First-principles data

rev-vdW-DF2 predicts that 1T-NiTe2 in P-3m1 has a mean density of states in a window of roughly ±0.2 eV centred on EF of 0.553 states/eV per atom, a mean carrier speed at the Fermi energy of 6.016 10⁵ m/s, an unscreened plasma energy averaged over polarisation directions of 5.230 eV, a bare in-plane plasma frequency ωp,ab of 5.333 eV, an unscreened plasma frequency along c of 5.017 eV and a (ρλ)_avg over directions of 12.42 10⁻¹⁶ Ω m².
r²SCAN gives rhombohedral Zr2Ti2CN3 in R3m a mean density of states in a window of roughly ±0.2 eV centred on EF of 0.344 states/eV per atom.
r²SCAN gives Co in Fm-3m a mean density of states in a window of roughly ±0.2 eV centred on EF of 0.669 states/eV per atom, a mean carrier speed at the Fermi energy of 5.363 10⁵ m/s, a spin polarization around the Fermi energy of -61.31 % and a maximum site-projected spin moment of 1.946 μ_B. When Co (cubic close-packed (fcc), nanocrystalline, Fm-3m) is measured, the ordered moment is 1.8 μB (film, 21.6 nm, for Co, 300 K, SQUID magnetometry).
LAK gives tetragonal rubidium tin oxide Rb2Sn2O5 in P4/mmm (uniaxial strain ε = -1.2% along [100]) a mean density of states in a window of roughly ±0.2 eV centred on EF of 0.044 states/eV per atom.
DFT-LDA predicts that orthorhombic silver antimonide Ag3Sb in Pmmn has a mean density of states in a window of roughly ±0.2 eV centred on EF of 0.237 states/eV per atom.
DFT-LDA predicts that AgIn2 in I4/mmm (at 0.5 GPa) has a mean density of states in a window of roughly ±0.2 eV centred on EF of 0.388 states/eV per atom and a mean carrier speed at the Fermi energy of 12.11 10⁵ m/s.
optB88-vdW predicts that tetragonal hafnium zirconium nitride HfZrN2 in P4/mmm (biaxial ε∥ = +0.8%, (001) plane) has a mean density of states in a window of roughly ±0.2 eV centred on EF of 0.316 states/eV per atom and a mean carrier speed at the Fermi energy of 9.906 10⁵ m/s.
GGA-PBE predicts that hexagonal intermetallic MoPt in P-6m2 has a mean density of states in a window of roughly ±0.2 eV centred on EF of 0.784 states/eV per atom and a mean carrier speed at the Fermi energy of 5.531 10⁵ m/s.
DFT-LDA gives trigonal chromium manganese phosphide CrMnP2 in P-3m1 a mean density of states in a window of roughly ±0.2 eV centred on EF of 0.570 states/eV per atom, a mean carrier speed at the Fermi energy of 3.052 10⁵ m/s, a spin polarization around the Fermi energy of -4.41 % and a maximum site-projected spin moment of 1.458 μ_B.
WC gives HfTi3Si4 in Pm (-4.5% uniaxial strain along [100]) a mean density of states in a window of roughly ±0.2 eV centred on EF of 0.272 states/eV per atom.
GGA-PBEsol predicts that tetragonal CrTiCN in P4/mmm (uniaxial strain ε = -2% along [100]) (remark: not the ground state) has a mean density of states in a window of roughly ±0.2 eV centred on EF of 0.661 states/eV per atom, a mean carrier speed at the Fermi energy of 3.241 10⁵ m/s, a spin polarization around the Fermi energy of 47.63 % and a maximum site-projected spin moment of 1.573 μ_B.
GGA-PBE predicts that PbSrTa2O6 in P4/mmm (on the lattice of BaSrTa2O6) has a mean density of states in a window of roughly ±0.2 eV centred on EF of 0.376 states/eV per atom.
GGA-PBE predicts that cubic tin zirconium germanide SnZr3Ge4 in P-43m (remark: doubtful) has a mean density of states in a window of roughly ±0.2 eV centred on EF of 0.298 states/eV per atom.
GGA-PBEsol gives trigonal Al2NP in P-3m1 a mean density of states in a window of roughly ±0.2 eV centred on EF of 0.296 states/eV per atom and a mean carrier speed at the Fermi energy of 10.04 10⁵ m/s.
r2SCAN+rVV10 gives trigonal TaMoSe3Te in P3m1 a mean density of states in a window of roughly ±0.2 eV centred on EF of 0.444 states/eV per atom.
GGA-PBEsol gives rhombohedral InGaNSb in R3m a mean density of states in a window of roughly ±0.2 eV centred on EF of 0.229 states/eV per atom.
GGA-PBE predicts that calcite-type TiBO3 in R-3c has a mean density of states in a window of roughly ±0.2 eV centred on EF of 0.620 states/eV per atom, a spin polarization around the Fermi energy of 100 % and a maximum site-projected spin moment of 0.923 μ_B.
GGA-PBE gives monoclinic intermetallic Ir3Rh in C2/m a mean density of states in a window of roughly ±0.2 eV centred on EF of 1.025 states/eV per atom.
optB88-vdW gives orthorhombic intermetallic Ni3In3Sn2 in Pmm2 a mean density of states in a window of roughly ±0.2 eV centred on EF of 0.533 states/eV per atom.
r²SCAN gives Cu3Au-type MnPt3 (at a pressure of 3 GPa) a mean density of states in a window of roughly ±0.2 eV centred on EF of 0.701 states/eV per atom, a mean carrier speed at the Fermi energy of 4.812 10⁵ m/s, a spin polarization around the Fermi energy of 21.68 % and a maximum site-projected spin moment of 4.028 μ_B. As measured, MnPt3 (Pm-3m) at ambient pressure has an ordered moment of 3.6 μB (for Mn).
SCAN gives monoclinic intermetallic AlWMo2 in P2/m ((100) in-plane biaxial strain of +1.6%, no out-of-plane cell relaxation) a mean density of states in a window of roughly ±0.2 eV centred on EF of 0.636 states/eV per atom and a mean carrier speed at the Fermi energy of 4.363 10⁵ m/s.
AM05 predicts that orthorhombic intermetallic Ni3Ag2CuSn2 in Pmm2 has a mean density of states in a window of roughly ±0.2 eV centred on EF of 0.526 states/eV per atom.
GGA-PBEsol gives monoclinic tantalum niobium nitride TaNb4N5 in Cm (under uniaxial strain of -3% in the [001] direction, other dimensions fixed) a mean density of states in a window of roughly ±0.2 eV centred on EF of 0.116 states/eV per atom, an E(ε) − E(0) of 24.06 meV/atom and an applied uniaxial stress (σ > 0 for tension) of -24.27 GPa.
rev-vdW-DF2 predicts that monoclinic SnCdSSe in Pm (biaxial ε∥ = +3%, (001) plane) has a mean density of states in a window of roughly ±0.2 eV centred on EF of 0.039 states/eV per atom, an E(ε) − E(0) of 4.638 meV/atom and a mean in-plane stress σ∥ (positive = tensile) of 0.942 GPa.
r²SCAN gives cubic vanadium cobalt germanide VCo2Ge in Fm-3m (at a pressure of 8 GPa) a mean density of states in a window of roughly ±0.2 eV centred on EF of 0.670 states/eV per atom, a mean carrier speed at the Fermi energy of 2.255 10⁵ m/s, a spin polarization around the Fermi energy of 99.96 % and a maximum site-projected spin moment of 1.150 μ_B.
GGA-PBEsol gives cubic In in Im-3m a mean density of states in a window of roughly ±0.2 eV centred on EF of 0.448 states/eV per atom, a mean carrier speed at the Fermi energy of 15.42 10⁵ m/s, an elastic constant C11 of 44.84 GPa, an elastic constant C12 of 47.14 GPa and an elastic constant C44 of 11.48 GPa.
PW91 gives orthorhombic intermetallic Cu3Ag3Sn2 in Pmm2 (biaxial ε∥ = +2%, (001) plane) a mean density of states in a window of roughly ±0.2 eV centred on EF of 0.260 states/eV per atom.
GGA-PBEsol predicts that tetragonal TeMoO6 in P4/mmm (remark: doubtful) has a mean density of states in a window of roughly ±0.2 eV centred on EF of 0.118 states/eV per atom.
DFT-LDA gives NbVZn6 in P4/mmm (+3% biaxial strain in the (001) plane) a mean density of states in a window of roughly ±0.2 eV centred on EF of 0.467 states/eV per atom.
rSCAN predicts that ThCr2Si2-type BaNi2As2 has a mean density of states in a window of roughly ±0.2 eV centred on EF of 0.723 states/eV per atom.
GGA-PBE gives orthorhombic cobalt vanadium telluride CoVTe4 in Cmmm a mean density of states in a window of roughly ±0.2 eV centred on EF of 0.956 states/eV per atom.
r²SCAN gives cubic hafnium silicide HfSi2 in Fm-3m a mean density of states in a window of roughly ±0.2 eV centred on EF of 0.750 states/eV per atom, a mean carrier speed at the Fermi energy of 5.423 10⁵ m/s and a ΔE relative to Fddd of 772.4 meV/atom.